Ba(SCN)2 (C2/c): calculated and measured properties

### Volume
| source | value | notes |
|---|---|---|
| r2SCAN meta-GGA | 21.84 Å³/atom | calculated |
| PET-OMat-S (machine-learned potential) | 22.91 Å³/atom | calculated |
| r2SCAN+rVV10 | 20.8 Å³/atom | calculated |
| DFT (PBEsol) | 20.99 Å³/atom | calculated |
| PET-OMAD-S (machine-learned potential) | 21.26 Å³/atom | calculated |
| HSEsol | 21.17 Å³/atom | calculated |
| HSE06 hybrid DFT | 22.47 Å³/atom | calculated |
| experiment | 21.29 Å³/atom | diffraction |